Computed values

Within PBEsol, GeScSb3S7 (space group P3m1) (-2% uniaxial strain along [0001]) (remark: doubtful: it includes the strain energy of another functional's geometry) is found to have an energy relative to the unstrained cell of -1.548 meV/atom.
B1 NaCl was studied in r2SCAN, where its melting point equals 1046 K. Measurements on it find a melting point of 1074 K (CRC Handbook value).
A two-dimensional structure of SnCuO2 (+1% uniaxial strain along a shortest lattice vector) was studied in PBEsol (remark: doubtful), where its density of states within about 0.2 eV of the Fermi level equals 0.228 states/eV per atom and its uniaxial stress, positive in tension equals 0.648 N/m.
Within PBE+D3(BJ), MoTaS2Se2 (space group P3m1) is found to have a lattice constant a of 3.290 Å, a lattice constant c of 12.32 Å, a density of 7.176 g/cm³, a mean distance to the nearest neighbour of 2.477 Å, a shortest distance from Se to its first shell of neighbours of 2.540 Å and a longest distance from Se to its first shell of neighbours of 2.581 Å.
Pb3S2Se (space group P-3m1) was studied in MACE-MPA-0 (machine-learned potential), where its elastic constant C44 equals 34.29 GPa, its Poisson's ratio (Hill average) equals 0.287, its longitudinal speed of sound in a polycrystal equals 3.243 km/s, its transverse speed of sound in a polycrystal equals 1.772 km/s and its elastic Debye temperature equals 193.1 K.
HfSi5N8 (space group R-3m) was studied in PBEsol, where its static dielectric constant equals 21.9.
Within PET-OMat-S (machine-learned potential), Ag4NbHfSc2 (space group Pmm2) is found to have a bulk modulus of 96 GPa.
ZnHg2Te3 (space group C2) (+1% uniaxial strain along [100]) was studied in PET-OMat-S+D3(BJ) (machine-learned potential), where its energy relative to the unstrained cell equals 0.393 meV/atom and its uniaxial stress, positive in tension equals 0.442 GPa.
Within PBEsol, Cu2TiHfGe2 (space group I4mm) (+3.6% biaxial strain in the (110) plane) is found to have a volume of 15.9 Å³ per atom.
Ga3InSe3S (space group P3m1) was studied in PET-OMAD-S+D3(BJ) (machine-learned potential), where its lowest optical phonon at the zone centre (negative if imaginary) equals 24.29 cm⁻¹.
A two-dimensional structure of ReVS2Se2 was studied in PBEsol+SOC (remark: doubtful), where its ionization energy equals 5.73 eV.
Within HSE06@PBE, Ge2SiN4 (space group P21/m) (-1% uniaxial strain along [100]) is found to have a theoretical smallest direct gap of 4.348 eV.
Ti3SrBa2O9 (space group P3m1) (-2% uniaxial strain along [1-100]) was studied in PBE, where its mean transverse strain equals 0.651 %.
MoSeTe (space group R3m) was studied in PBE+D3(BJ), where its lattice constant a equals 3.395 Å, its lattice constant c equals 19.72 Å, its density equals 7.655 g/cm³, its mean distance to the nearest neighbour equals 2.597 Å, its shortest distance from Te to its first shell of neighbours equals 2.710 Å and its longest distance from Te to its first shell of neighbours equals 2.710 Å.
bcc W (-1% biaxial strain in the (001) plane) was studied in PBEsol, where its theoretical band gap equals 0.00 eV. Experimentally, unstrained W (Im-3m) has a band gap of 0 eV (a metal, no gap).
SnHg4Se4Te (space group R3m) (on the lattice of Cd4SnSe4Te) was studied in PBEsol, where its theoretical band gap equals 0.00 eV.